{"formula": "ZrNH", "sg": "F-43m", "xc": "PBEsol+U", "calculated band gap [eV]": 1.64}
{"formula": "Cu₂GeO₃", "sg": "#44", "xc": "HISS", "remark": "doubtful", "calculated band gap [eV]": 2.14}
{"formula": "ordered AlP₀.₂As₀.₈", "sg": "#119", "xc": "PBEsol", "calculated band gap [eV]": 1.32}
{"formula": "MoSSe", "sg": "#8", "xc": "HISS+SOC", "calculated band gap [eV]": 1.46, "expt.": "MoSSe (P3m1): band gap = 1.96 eV (film, 1 layer, 13 K, scanning tunnelling spectroscopy)"}
{"formula": "BaPt4Cd", "sg": "F-43m", "case": "on the lattice of BaPt4In", "xc": "r²SCAN+SOC", "calculated band gap [eV]": 0.00}
{"formula": "AlOSc₃", "sg": "#194", "xc": "HSE12", "calculated band gap [eV]": 0.00}
{"formula": "thallium indium ditelluride (TlInTe₂)", "sg": "#119", "case": "lattice parameters set to CsInTe₂ values", "xc": "HSE06", "calculated band gap [eV]": 1.02, "expt.": "unstrained TlInTe2 (I4/mcm): band gap = 0.86 eV (indirect)"}
{"formula": "BrCl₅Cs₂Po", "sg": "#107", "case": "(100)-plane biaxial strain: +3%", "xc": "r²SCAN", "calculated band gap [eV]": 3.51}
{"formula": "2H beta-gallium selenide", "case": "at p = 0.5 GPa", "xc": "PBEsol+D3(BJ)", "calculated band gap [eV]": 0.75, "expt.": "GaSe (P63/mmc) at ambient pressure: band gap = 2.0 eV"}
{"formula": "ordered AgCd₀.₅Zn₁.₅Al₀.₅Ga₀.₅S₄", "sg": "#1", "xc": "PBEsol", "calculated band gap [eV]": 1.60}
{"formula": "CsF₆Rb₂Sb", "sg": "#146", "xc": "CAM-B3LYP", "calculated band gap [eV]": 8.65}
{"formula": "GaPt₁₀Sn", "sg": "#2", "xc": "LDA", "calculated band gap [eV]": 0.00}
{"formula": "CN₂Nb₂W", "sg": "#38", "case": "[010], [001] shear strain component = +1.5%", "xc": "PBEsol", "calculated band gap [eV]": 0.00}
{"formula": "ordered Hf₁.₅Ti₀.₅CGe", "sg": "#156", "xc": "r²SCAN+SOC", "calculated band gap [eV]": 0.00}
{"formula": "pyrite-type platinum diantimonide", "sg": "#205", "case": "under biaxial strain of -2.25% in the (001) plane, other dimensions fixed", "xc": "r²SCAN", "calculated band gap [eV]": 0.00, "expt.": "unstrained PtSb2 (Pa-3): band gap = 0.1 eV (indirect, approximate, optical absorption)"}
{"formula": "CdSbO2F", "sg": "P21/m", "case": "+1% biaxial strain in the (100) plane", "xc": "RS-DDH", "calculated band gap [eV]": 3.91}